Crystal & Symmetry & Case & Method & Result & experimental value \\
\hline
Cu2O & Pn-3m & - & DFT (PBE) & shear modulus of elasticity 9 GPa; modulus of elasticity 25 GPa & shear modulus = 10.35 GPa (cuprite), Young's modulus = 30.1 GPa \\
orthorhombic KPd3Se3 & Cmmm & - & the learned potential PET-MAD, at its own relaxed structure and not DFT's & equilibrium volume predicted by a machine-learned interatomic potential 25.83 Å^3/atom; MLIP formation energy (MLIP-relaxed structures) -0.603 eV/atom; ML-potential decomposition energy (negative if stable, all structures relaxed with the same potential) 39 meV atom⁻¹ & - \\
orthorhombic In2K3Pt4 & Imma & - & r2SCAN meta-GGA & calculated energy gap 0.00 eV & - \\
BiInO3 & Pna21 & - & HSE06 hybrid DFT & calculated energy gap 4.17 eV & - \\
Li4Cr2TcO7 & P1 & - & r2SCAN+rVV10 & magnetic moment 0.50 Bohr magnetons per atom & - \\
monoclinic BaCaMo2O8 & C2/c & - & the Bethe-Salpeter equation (on r2SCAN's bands) & BSE-calculated electron–hole binding energy of the lowest-lying spin-singlet exciton 2.677 eV; energy offset ΔE of the lowest optically bright exciton from the lowest singlet state 349 meV; splitting between the lowest singlet and the first non-dark singlet 349 meV; total oscillator strength per unit volume of the lowest-energy bright exciton 0.13 per nm³; first bright exciton's oscillator strength in its most strongly absorbed polarisation 0.4 per nm³; E(S1) − E(T1) 359.6 meV & - \\
tetragonal FeO & I-4m2 & double counting: following, kelvin: 600 & PBEsol+DMFT at 600 K & magnetic-ion contribution to the states at the poorer edge of that gap 0.0 % & - \\
orthorhombic Co2Si7U3 & Cmmm & - & r2SCAN meta-GGA & formation energy per atom -0.51 eV/atom & - \\